Q: What does r2SCAN+D3(BJ) give for Se substituting for Te in Mo2S3Te [P3m1] (1 in 4)?
A: The lattice constant a is 3.239 Å, the lattice constant c is 12.73 Å, the mean distance from the doped site to its 3 nearest neighbours is 2.514 Å and the change in volume per atom is -1.058 %.

Task: estimate the PBEsol result for TiMo3Al2C2 [P3m1].
Answer: lattice constant a 3.002 Å and lattice constant c 13.43 Å

Task: estimate the r²SCAN result for Cl6CsNi2Rb [P-6m2].
Answer: lattice constant a 7.114 Å and lattice constant c 5.922 Å

Task: estimate the PBEsol result for CrB-type HfNi.
Answer: lattice constant a 3.200 Å, lattice constant b 9.722 Å, lattice constant c 4.018 Å, density 12.60 g/cm³, mean distance to the nearest neighbour 2.606 Å and shortest distance between two atoms 2.587 Å
In the lab, HfNi (Cmcm) shows a = 3.202, b = 9.758, c = 4.095 Å (polycrystal, 295 K, X-ray diffraction, on the paper's own axes).

Q: What does PBEsol give for Ag2CuIn [I-4m2]?
A: The lattice constant a is 4.048 Å, the lattice constant c is 8.008 Å, the density is 9.975 g/cm³, the mean distance to the nearest neighbour is 2.847 Å and the shortest distance between two atoms is 2.847 Å.

Q: What does PBEsol give for LaMn2Si2 [I4/mmm]?
A: The lattice constant a is 3.964 Å, the lattice constant c is 10.50 Å, the density is 6.138 g/cm³, the mean distance to the nearest neighbour is 2.507 Å and the shortest distance between two atoms is 2.355 Å.
In experiments on it, a = 4.108, c = 10.685 Å (diffraction).

Q: What does rev-vdW-DF2 give for GeSbScSe4 [Cm]?
A: The lattice constant a is 6.780 Å, the lattice constant b is 3.914 Å, the lattice constant c is 13.30 Å, the density is 5.301 g/cm³, the mean distance to the nearest neighbour is 2.704 Å and the mean distance from Se to its 3 nearest neighbours is 2.714 Å.

Q: What does PBEsol give for WC-type CMo?
A: The lattice constant a is 2.888 Å, the lattice constant c is 2.806 Å, the density is 8.842 g/cm³, the mean distance to the nearest neighbour is 2.179 Å and the shortest distance between two atoms is 2.179 Å.
In experiments on CMo (P-6m2), a = 2.9 Å (γ, hexagonal) and the density is 8.65 g/cm³ (γ, hexagonal).

Task: estimate the PBE result for Co3Cu [P-6m2].
Answer: lattice constant a 2.500 Å and lattice constant c 8.232 Å

Q: What does PBEsol give for HfO6Pb2Ti [Pmm2]?
A: The lattice constant a is 4.013 Å, the lattice constant b is 7.930 Å, the lattice constant c is 4.213 Å, the density is 9.124 g/cm³, the mean distance to the nearest neighbour is 2.036 Å and the mean distance from Hf to its 6 nearest neighbours is 2.076 Å.

Task: estimate the PBEsol result for AlInN2 [I-42d].
Answer: lattice constant a 4.700 Å, lattice constant c 9.206 Å, density 5.547 g/cm³, mean distance to the nearest neighbour 1.965 Å and shortest distance between two atoms 1.900 Å

Task: estimate the PBE+D3(BJ) result for Nb substituting for W in TaWSe4 [P-6m2] (1 in 4).
Answer: lattice constant a 3.371 Å, lattice constant c 12.66 Å, mean distance from the doped site to its 6 nearest neighbours 2.582 Å and change in volume per atom 0.811 %

Task: estimate the PBEsol result for an In dopant on a Mg site (site 1 of 2) in Mg3O4Zn [Pmmm] (4.17% In).
Answer: lattice constant a 3.018 Å, lattice constant b 4.253 Å, lattice constant c 6.023 Å, mean distance from the doped site to its 6 nearest neighbours 2.187 Å and change in volume per atom 2.316 %

Task: estimate the LDA result for Al2GaInP4 [P1].
Answer: lattice constant a 3.887 Å, lattice constant b 6.407 Å, lattice constant c 6.740 Å, density 3.585 g/cm³, mean distance to the nearest neighbour 2.361 Å and mean distance from In to its 4 nearest neighbours 2.487 Å

Task: estimate the PBEsol result for Mo substituting for Ta (site 1 of 2) in LiAgTa2O6 [R3] (1 in 8).
Answer: lattice constant a 5.336 Å, lattice constant c 13.82 Å, mean distance from the doped site to its 6 nearest neighbours 1.952 Å and change in volume per atom -0.451 %

Task: estimate the LDA result for H substituting for O (next to 2 Fe) in Ba2FeTaO6 [P4/mmm] (8.33% H).
Answer: lattice constant a 3.988 Å, lattice constant c 7.874 Å, mean distance from the doped site to its 2 nearest neighbours 2.085 Å and change in volume per atom -0.400 %

Task: estimate the PBEsol result for CGeSi2 [Pmn2_1].
Answer: lattice constant a 3.299 Å, lattice constant b 6.399 Å, lattice constant c 5.578 Å, density 3.972 g/cm³, mean distance to the nearest neighbour 2.029 Å and shortest distance between two atoms 1.919 Å

Q: What does PBE give for AsIn5N4 [Imm2]?
A: The lattice constant a is 3.661 Å, the lattice constant b is 18.80 Å, the lattice constant c is 5.276 Å, the density is 6.450 g/cm³, the mean distance to the nearest neighbour is 2.237 Å and the shortest distance between two atoms is 2.179 Å.

Q: What does PBE give for an O dopant on a C site in CNTi2 [R-3m] (14.3% O)?
A: The lattice constant a is 3.032 Å, the lattice constant c is 14.87 Å, the mean distance from the doped site to its 6 nearest neighbours is 2.218 Å and the change in volume per atom is -0.088 %.

Task: estimate the PBEsol result for Pb substituting for In (site 2 of 3) in In3Ga4P7 [P1] (1 in 6).
Answer: lattice constant a 3.981 Å, lattice constant b 6.933 Å, lattice constant c 12.02 Å, mean distance from the doped site to its 4 nearest neighbours 2.670 Å and change in volume per atom 1.618 %

Task: estimate the r²SCAN result for Rb substituting for Cs in rock-salt CsF [Fm-3m] (1 in 16).
Answer: lattice constant a 5.993 Å, mean distance from the doped site to its 6 nearest neighbours 2.903 Å and change in volume per atom -1.048 %

Q: What does PBEsol give for Al2B4N3P3 [Cm]?
A: The lattice constant a is 11.45 Å, the lattice constant b is 3.015 Å, the lattice constant c is 7.537 Å, the density is 3.082 g/cm³, the mean distance to the nearest neighbour is 1.759 Å and the β of the conventional cell is 105.9 °.

Q: What does PBE give for a S dopant on an I site in CsCl-type IRb (1 in 16)?
A: The lattice constant a is 4.463 Å, the mean distance from the doped site to its 8 nearest neighbours is 3.763 Å and the change in volume per atom is -1.468 %.

Task: estimate the PBEsol result for an Al dopant on a Si site in Ge9Si [I-4m2] (1 in 5).
Answer: lattice constant a 3.999 Å, lattice constant c 28.26 Å, mean distance from the doped site to its 4 nearest neighbours 2.463 Å and change in volume per atom 0.485 %